Q: What does MACE-MPA-0 (machine-learned potential) give for C1 K6 Se1 [P-6m2] (remark: doubtful: it relaxed to a cell whose proportions differ from the given one's by over 8%)?
A: The enthalpy of formation is 0.21 eV per atom.

Measurements on SnSSe (alloy, P-3m1) find a band gap of 1.59 eV (nanostructure, diffuse reflectance).
Task: estimate the HSE06 hybrid DFT result for Janus SnSSe [P3m1].
Answer: calculated band gap 1.36 eV

In the lab, BaS (Fm-3m) shows a smallest direct gap of 3.94 eV (NaCl type, single crystal, 2 K, direct gap at X point).
Task: estimate the PBEsol0 result for rock-salt BaS [Fm-3m].
Answer: calculated direct gap Eg,dir 4.080 eV

Task: estimate the DFT (PBE) result for O2 Sn1 [I-4] (remark: doubtful).
Answer: hole conductivity effective mass (directional harmonic mean) 9.067 m0

Task: estimate the DFT (PBEsol) result for As1 Se3 Tl3 [R3m] ([1-100]–[11-20] shear strain: +2.25%).
Answer: average nearest-neighbor distance 2.706 Å, minimum first-shell distance around As 2.414 Å and first-shell As bond distance (max.) 2.418 Å

Task: estimate the DFT (PBE) result for Ba1 Cr1 Sb2 [I4/mmm] (ε_[100] = -1.2%, uniaxial).
Answer: magnetic moment per atom 0.00 μB/atom

Q: What does DFT (PBEsol) give for langasite-type Sr3Al3Si2TaO14?
A: The enthalpy of formation is -3.11 eV per atom.

Task: estimate the PBE+D3 result for AgCu2Al [P3m1].
Answer: near-Fermi-level density of states (DOS, window half-width ≈ 0.4 eV) 0.260 states/eV per atom

Q: What does DFT (PBEsol) give for marcasite-type FeSe2 [Pnnm]?
A: The electron effective mass m* is 1.26 m0.

In the lab, Co2SiO4 (Pnma) shows an ordered moment of 3.35 μB (single crystal, for Co, 2.5 K, Co2 (4c) site, neutron diffraction).
Q: What does DFT-LDA give for spinel Co2SiO4?
A: The near-Fermi-level density of states (DOS, window half-width ≈ 0.4 eV) is 0.552 states/eV per atom, the spin polarization near the Fermi level is -99.50 % and the largest atomic spin magnetic moment is 2.589 μB.

Q: What does GFN1-xTB (tight binding) give for Mo1 S3 Se1 W1 [P3m1] ((0001) plane strained biaxially by -0.8%) (remark: doubtful: it relaxed to a cell whose proportions differ from the given one's by over 8%)?
A: The cell volume per atom is 17.5 Å3/atom.

Task: estimate the MACE-MPA-0 (machine-learned potential) result for B2 Co1 Ru1 [P2_1/m] (remark: doubtful: it relaxed to a cell whose proportions differ from the given one's by over 8%).
Answer: Hill shear modulus 97.98 GPa, isotropic Young's modulus in the Voigt–Reuss–Hill (VRH) scheme 264.7 GPa, Voigt-Reuss-Hill Poisson ratio ν_VRH 0.351, polycrystalline longitudinal sound velocity 7.085 km s⁻¹, polycrystalline transverse sound velocity 3.396 km s⁻¹ and Debye characteristic temperature from elastic data 549.1 K

Task: estimate the r2SCAN+rVV10 result for C2 Pb1 Si1 [P-6m2].
Answer: enthalpy of formation 1.53 eV per atom

Q: What does PET-OMAD-S (machine-learned potential) give for Ga1 Se1 [P6_3/mmc] (remark: doubtful: it includes the strain energy of another functional's geometry)?
A: The relative energy vs. the P-6m2 polymorph is 263.9 meV atom⁻¹.

Task: estimate the PW91 result for Mn2 Se4 Zn1 [Fd-3m] (ε_[001] = +1.5%, uniaxial).
Answer: calculated band gap 0.00 eV

Q: What does PET-OMAD-S (machine-learned potential) give for ordered ZnS0.5Te0.5 [P-4m2] ((001) plane strained biaxially by -1%)?
A: The cell volume per atom is 23.2 Å3/atom.

Experiment gives SiO2 (P3221) a formation enthalpy of -3.146 eV/atom (alpha quartz, single crystal, 298.15 K).
Task: estimate the MS2 result for α-quartz SiO2 [P3_221] (remark: doubtful: it includes the strain energy of another functional's geometry).
Answer: enthalpy of formation -2.91 eV per atom

Task: estimate the PET-OMat-S (machine-learned potential) result for ordered Ga0.25In0.75As [R3m].
Answer: cell volume per atom 28.2 Å3/atom

Task: estimate the PBE+U result for GdPrIr2Si2 [P21/c].
Answer: enthalpy of formation -0.94 eV per atom

Experimentally, Cd1 Te1 (F-43m) at ambient pressure has a volume of 34.01 Å³/atom (diffraction).
Task: estimate the Stillinger-Weber (force field) result for Cd1 Te1 (at 4 gigapascals).
Answer: cell volume per atom 30.5 Å3/atom

Task: estimate the r2SCAN+rVV10 result for WSTe [P-6m2].
Answer: cell volume per atom 21.6 Å3/atom

Task: estimate the optB88-vdW result for WMoO4 [P-6m2] (-3% biaxial strain in the (0001) plane, other dimensions held).
Answer: electron effective mass m* 0.70 m0

Task: estimate the DFT-LDA result for anhydrite (CaSO4) [Cmcm].
Answer: electron effective mass m* 0.53 m0

Q: What does DFT (PBE) give for Sr7CaSn8O24 [Pm-3m]?
A: The electron effective mass m* is 0.18 m0.